Calculated properties

Calculations on Ba2Hf2Se3Te3 in P-6m2 (at 2 GPa) with PBE yield a density of states within about 0.2 eV of the Fermi energy of 0.287 states/eV per atom. With MACE-MPA-0 (machine-learned potential), we obtain for GaN6Sc2Y3 in P3m1 (-0.8% (11-20) biaxial strain) an energy difference ΔE with respect to the unstrained lattice of 1.835 meV per atom and a half-trace of the in-plane stress tensor (compression negative) of -2.943 GPa. With Stillinger-Weber (force field), we obtain for HgZn3Te4 in Cm a lowest q = 0 optical phonon frequency ν_opt (minus sign if imaginary) of 48.46 cm^-1. With PBEsol, we obtain for GeLi4O4 in P-1 (at the lattice parameters of Li4SiO4) a calculated electronic band gap of 4.09 eV. With LDA, we obtain for Hg3Se2Te3Zn2 in R3m (remark: doubtful: it includes the strain energy of another functional's geometry) a ΔEf of -0.24 eV per atom. Calculations on LaNaO6Zr2 in Imm2 (+1.2% (001) biaxial strain) with PBEsol yield a lowest q = 0 optical phonon frequency ν_opt (minus sign if imaginary) of -43.23 cm^-1. Calculations on Bi2GeTe4 in R3m with HSEsol (remark: doubtful: the step to a band edge, which was taken from another method's bands, may not hold here) yield a calculated electronic band gap of 0.45 eV. In experiments on Bi2GeTe4 (R-3m), the band gap is 0.2 eV. Calculations on GeSi9 in I-4m2 (+1.6% uniaxial strain parallel to [100]) with PBE0 yield a calculated electronic band gap of 1.57 eV. Calculations on C14 Mn2Ti (+2% (0001) biaxial strain) with PBEsol (remark: doubtful) yield an energy difference ΔE with respect to the unstrained lattice of 10.83 meV per atom. Calculations on C3GeTa4 in P-43m with MACE-MPA-0 (machine-learned potential) yield a C11 of 105.0 GPa, a C12 of 78.30 GPa and a C44 of -160.3 GPa. Calculations on Ge2Nb in I4/mmm with PBEsol (remark: doubtful: differences from other cells or methods may come from unequal k-meshes, smearings or other settings) yield a lowest q = 0 optical phonon frequency ν_opt (minus sign if imaginary) of 164.6 cm^-1. With PBE+U, we obtain for Mn2O9Sr3Zr in P63/mmc a lattice parameter a of 5.634 angstrom and a c lattice constant of 14.06 angstrom. Calculations on InN4Sc2Y in P4mm (under biaxial strain of -2.25% in the (001) plane, other dimensions fixed) with GW (G₀W₀@PBE) yield a calculated electronic band gap of 1.16 eV. With PBE, we obtain for Cu3S2Se2V in Cmm2 (+2.4% (010) biaxial strain) a calculated electronic band gap of 0.83 eV. Calculations on Cr3Fe2LiO8 in R3m with PBE+U yield a calculated band gap on the k-point mesh, which may exceed the true gap (0 if below 0.1 eV) of 1.87 eV. Calculations on TaNbP2 in Imm2 (+4.5% uniaxial strain along [010]) with r2SCAN yield a longest center-to-vertex distance in the P coordination polyhedron of 2.566 angstrom and an average strain perpendicular to the loading direction of -1.373 %. With PBEsol, we obtain for CaCu4Li in Cmmm (+1.5% (100) biaxial strain) a density of states within about 0.2 eV of the Fermi energy of 0.396 states/eV per atom. Calculations on LuCoMnO4 in R3m (-1.5% biaxial strain in the (0001) plane) with PBE yield an out-of-plane strain normal to (0001) of 1.525 %. Calculations on a sheet of InSe (-1% biaxial strain in its plane) with PBE yield an energy difference ΔE with respect to the unstrained lattice of 1.499 meV per atom and an avg. in-plane σ2D (tension > 0) of -0.656 N/m. Calculations on NbO4Y in Cmmm (at 3 GPa) with HSE06@PBE yield a calculated electronic band gap of 4.33 eV. Measurements on NbO4Y (C2/c) find an optical gap of 4.4 eV (at an unstated temperature, from Tauc plots of transmittance, on a single crystal). Calculations on Al2In2N3Sb in P3m1 (at 1 GPa) with r2SCAN+D3(BJ) yield a volume change of -1.305 %. Calculations on Al4GaInSb6 in P3m1 with r2SCAN+D3(BJ) yield an effective mass of electrons of 0.07 m_0. Calculations on Mg2GeSiO6 in R3 with PBE+U yield a harmonic average of the effective mass of holes over crystal directions of 2.268 m_0. Calculations on Pb2Se2SnTe in P3m1 with rev-vdW-DF2 yield a ΔEf of -0.48 eV per atom. With AM05, we obtain for WC-type NNb in P-6m2 (remark: without LO-TO splitting) an ω_max(Γ) of 544 cm^-1. Calculations on Al2O8TaV in Cm (at the lattice parameters of Al2TaNbO8) with PBEsol yield an average nearest-neighbor distance ⟨dNN⟩ of 1.821 angstrom and a mean V-site bond distance (CN = 6) of 1.966 angstrom. With PBE+D3(BJ), we obtain for WMo3S5Se3 in Pm (remark: without LO-TO splitting) an ω_max(Γ) of 448 cm^-1. Calculations on Al2GaN3 in Cmc21 (-2.4% (001) biaxial strain) with HSE06@PBE yield a calculated electronic band gap of 4.86 eV. Measurements on Al2GaN3 (alloy, P63mc) find a band gap of 4.87 eV (film, optical transmittance and reflectance). Calculations on CaHf2O5 in Cmcm (+1.5% (001) biaxial strain) with r2SCAN yield a V/N of 14.6 Å3/atom. Calculations on TaMoC2 in C2/m with LDA (remark: doubtful: it includes the strain energy of another functional's geometry) yield a ΔEf of -0.30 eV per atom. With r2SCAN, we obtain for MgO2Zn in I-42d (-1% (100) biaxial strain) a calculated direct gap Eg,dir of 2.550 eV. In the lab, MgO2Zn (alloy, P63mc) shows a band gap of 4.5 eV (film). Calculations on S4Se3Zn7 in R3m (R3m configuration, 43% heteroatomic pairs) with Stillinger-Weber (force field) yield a V/N of 21.2 Å3/atom.